rev-vdW-DF2 run on tetragonal Al₂PtMo (space group P4/mmm), -1% isotropic strain within the (001) plane finished: volume per atom = 14.6 Å³/atom
DFT-PBEsol run on trigonal SnCa₂S₃ (space group P3̄m1) finished: a-axis length = 4.012 angstrom, cell parameter along the c axis = 9.953 angstrom, ρ = 3.531 g cm⁻³, average nearest-neighbor distance = 2.836 angstrom
B3LYP run on coesite (SiO₂) (space group C2/c), -0.5% isotropic strain within the (010) plane finished: computed band gap = 8.10 eV [expt.: unstrained SiO2 (phase not stated): band gap 9.0 eV (300 K)]
SCAN+rVV10 run on trigonal ZrHf₂Li₃Se₆ (space group P3̄1m) finished: volume per atom = 19.5 Å³/atom
DFT-PBEsol run on monoclinic Bi₂Si₂O₇ (space group C2/m), P = 12 GPa finished: static dielectric constant κ = 16.2
DFT (r2SCAN) run on orthorhombic Mg₆Ni₃RhCo₂ (space group Immm), +1% isotropic strain within the (001) plane finished: computed band gap = 0.00 eV
DFT-PBEsol run on tetragonal Pt₅MgP (space group P4/mmm) finished: average DOS within approximately ±0.2 eV of the Fermi level = 0.429 states/eV per atom
DFT (r2SCAN) run on monoclinic SnSrS₂ (space group Cm), lattice parameters set to SrSnSe₂ values finished: computed smallest valence-to-conduction band gap at the same k-point = 1.137 eV
hybrid DFT (HSE06) run on tetragonal Cd₂ZrY (space group P4/mmm) finished: volume per atom = 23.8 Å³/atom
GW (G0W0@HSE06) run on LiBSiO4 (space group I-4) finished: computed band gap = 10.19 eV
r²SCAN+D3(BJ) run on Sn3S2Se4 (space group P-3m1) finished: ρ = 5.396 g cm⁻³, average nearest-neighbor distance = 2.664 angstrom, a-axis length = 3.770 angstrom, cell parameter along the c axis = 18.41 angstrom, Sn-site bond length averaged over the 6 nearest neighbours = 2.664 angstrom
vdW-DF-cx run on K3P (space group P63/mmc), +3.6% biaxial strain in the (0001) plane, other dimensions held finished: computed smallest valence-to-conduction band gap at the same k-point = 0.246 eV
MACE-MPA-0+D3(BJ) (machine-learned potential) run on orthorhombic Li₂SOH₂ (space group Pmn2₁) finished: minimum optical phonon frequency ω_min at the Γ point (imaginary modes negative) = 94.90 cm⁻¹
PET-MAD-S 1.6 (machine-learned potential) run on trigonal CdScCsF₆ (space group P312) finished: elastic constant C44 = 11.84 GPa, Poisson's ratio (Voigt–Reuss–Hill average) = 0.352, longitudinal wave velocity of the polycrystalline aggregate = 3.479 km s⁻¹, transverse acoustic velocity vT in polycrystalline form = 1.664 km s⁻¹, ΘD (elastic) = 204.4 K
hybrid DFT (HSE06) run on orthorhombic VTiCSi (space group Pmm2) finished: computed band gap = 0.00 eV
DFT-PBEsol run on rhombohedral RhCaF₆ (space group R3̄) finished: magnetic moment = 0.12 μB/atom
PET-OMAD-S+D3(BJ) (machine-learned potential) run on CO2 (space group R-3c), at 3 GPa finished: volume per atom = 11.7 Å³/atom [expt.: CO2 (Pa-3) at ambient pressure: volume 14.82 Å³/atom (150 K, diffraction)]
DFT (r2SCAN) run on orthorhombic Bi₂Al₅AsSe₃ (space group Pmm2) finished: volume per atom = 28.2 Å³/atom
hybrid DFT (HSE06) run on hexagonal Gd₂Cu₂GeSn (space group P6̄m2) finished: volume per atom = 21.2 Å³/atom
r²SCANh run on rhombohedral ZnCs₄As₂ (space group R3̄m) finished: volume per atom = 45.9 Å³/atom
hybrid DFT (HSE06) run on monoclinic Al₃In₃N₅Sb (space group Cm) (remark: doubtful: it includes the strain energy of another functional's geometry) finished: E_form = -0.36 eV per atom
hybrid DFT (HSE06) run on tetragonal CdSiP₂ (space group I4̄2d) finished: computed smallest valence-to-conduction band gap at the same k-point = 2.031 eV [expt.: smallest direct gap 2.75 eV (chalcopyrite, 300 K, electroreflectance)]
DFT (r2SCAN) run on orthorhombic In₂Ir₃CoZr₂ (space group C222), (010) biaxial strain, ε∥ = +3%, ε⊥ = 0 (remark: without LO-TO splitting) finished: highest phonon wavenumber at q = 0 (without LO–TO splitting) = 226 cm⁻¹
HISS+SOC run on LuRu3B (space group Pm-3m), on the lattice of HfRu3B (remark: without LO-TO splitting) finished: highest phonon wavenumber at q = 0 (without LO–TO splitting) = 595 cm⁻¹